Simulation summary

In experiments on AlLiSi2O6 (C2/c), the volume is 9.73 Å³/atom (293 K, diffraction). DFT-r2SCAN predicts that orthorhombic AlLiSi2O6 in C222, No. 21 has a volume per atom of 13.0 Å^3/atom.
DFT-HSE06 predicts that orthorhombic yttrium scandium indium nitride (Y2Sc2InN5) in Immm, No. 71 has a volume per atom of 12.9 Å^3/atom.
r²SCAN+D3(BJ) gives Al2Te5 in Cmc21 (+1% biaxial strain in the (001) plane) a volume per atom of 33.3 Å^3/atom.
DFT-HSE06 gives tetragonal Mn-Co-Ga compound MnCo2Ga3 in P4/mmm, No. 123 (-1.2% biaxial strain in the (110) plane) a volume per atom of 13.0 Å^3/atom.
DFT-r2SCAN predicts that monoclinic Hg2Cd4Se2TeS3 in C2, No. 5 has a volume per atom of 28.2 Å^3/atom.
r²SCAN+D3(BJ) gives monoclinic Sb2S2Te in C2/m, No. 12 a volume per atom of 26.9 Å^3/atom.
Measurements on Pt3Mg (P4/mmm) find a volume of 14.00 Å³/atom (diffraction). OFR2 gives Pt3Mg in Pm-3m a volume per atom of 15.0 Å^3/atom.
r²SCAN+D3(BJ)-ATM predicts that tetragonal copper indium gallium selenide (Cu2InGaSe4) in I-4, No. 82 (-1% uniaxial strain along [110]) has a volume per atom of 22.8 Å^3/atom.
HSE12 predicts that rhombohedral cadmium beryllium sulfide (CdBe3S4) in R3m, No. 160 (at 0.5 GPa) has a volume per atom of 16.6 Å^3/atom.
r²SCAN+D3(BJ)-ATM predicts that rhombohedral Y4Ca2SO7 in R3m, No. 160 has a volume per atom of 16.6 Å^3/atom.
DFT-PBEsol gives tetragonal lead germanide (PbGe3) in P-4m2, No. 115 a volume per atom of 27.0 Å^3/atom.
Measurements on unstrained TaNO (P21/c) find a volume of 10.76 Å³/atom (diffraction). r²SCAN+D3(BJ)-ATM+SOC predicts that β-TaNO (-0.8% biaxial strain in the (010) plane) has a volume per atom of 10.5 Å^3/atom.
PET-MAD-S 1.6 (machine-learned potential) gives orthorhombic titanium aluminum silicide (TiAl2Si) in Cmcm, No. 63 a volume per atom of 15.3 Å^3/atom.
r²SCAN+D3(BJ) gives cubic ZnBa2SeO6 in Fm-3m, No. 225 a volume per atom of 12.5 Å^3/atom.
MACE-MPA-0 (machine-learned potential) gives orthorhombic magnesium zinc oxide (Mg3ZnO4) in Pmm2, No. 25 a volume per atom of 11.4 Å^3/atom.
DFT-r2SCAN gives PbSiCSn in R3m a volume per atom of 22.4 Å^3/atom.
SevenNet-l3i5 (machine-learned potential) gives trigonal magnesium yttrium nickel phosphide (MgYNi2P2) in P-3m1, No. 164 a volume per atom of 15.9 Å^3/atom.
PET-MAD-S 1.6 (machine-learned potential) predicts that monoclinic Ag3ZnMg2Sr2Si4 in Cm, No. 8 has a volume per atom of 20.7 Å^3/atom.
DFT-r2SCAN gives monoclinic HgZn2CdSeTe3 in Cm, No. 8 a volume per atom of 30.2 Å^3/atom.
MACE-MPA-0 (machine-learned potential) gives tetragonal MgRb2GeTe4 in I-42m, No. 121 (-1.6% biaxial strain in the (100) plane) a volume per atom of 37.0 Å^3/atom.
DFT-PBEsol predicts that orthorhombic zirconium titanium nitride (Zr2TiN) in Immm, No. 71 has a volume per atom of 16.5 Å^3/atom.
PET-OMat-S (machine-learned potential) predicts that AgCuGa2O4 in P-6m2 has a volume per atom of 11.9 Å^3/atom.
SCAN+rVV10 predicts that tetragonal AlIn2NSb2 in I-4m2, No. 119 has a volume per atom of 25.3 Å^3/atom.
MACE-MPA-0 (machine-learned potential) gives monoclinic cesium silver cadmium oxide (CsAgCdO2) in C2/m, No. 12 a volume per atom of 22.2 Å^3/atom.
PET-OMAD-S (machine-learned potential) predicts that Pt2CuAl in P4/mmm has a volume per atom of 13.6 Å^3/atom.
OFR2 predicts that tetragonal lanthanum platinum arsenide (LaPtAs) in I41md, No. 109 (-1.5% biaxial strain in the (110) plane) has a volume per atom of 21.9 Å^3/atom.
r²SCAN+D3(BJ)-ATM gives orthorhombic calcium tin selenide (Ca2SnSe4) in Pbam, No. 55 a volume per atom of 25.9 Å^3/atom.
DFT-HSE06 predicts that hexagonal SiGe in P-6m2, No. 187 has a volume per atom of 21.4 Å^3/atom.
DFT-PBEsol predicts that Sc3S4 in I4/mmm (-0.8% biaxial strain in the (100) plane) has a volume per atom of 18.7 Å^3/atom.
DFT-HSE06 gives tetragonal rubidium yttrium hydride (Rb2YH5) in I4mm, No. 107 a volume per atom of 33.7 Å^3/atom.
MACE-MPA-0 (machine-learned potential) predicts that tetragonal Sc-Ir-Rh-Ga compound ScIrRhGa in I-4m2, No. 119 has a volume per atom of 15.2 Å^3/atom.
Measurements on PtS (P42/mmc) find a volume of 18.36 Å³/atom (diffraction). PET-OMat-S (machine-learned potential) gives tetragonal platinous sulfide a volume per atom of 19.0 Å^3/atom.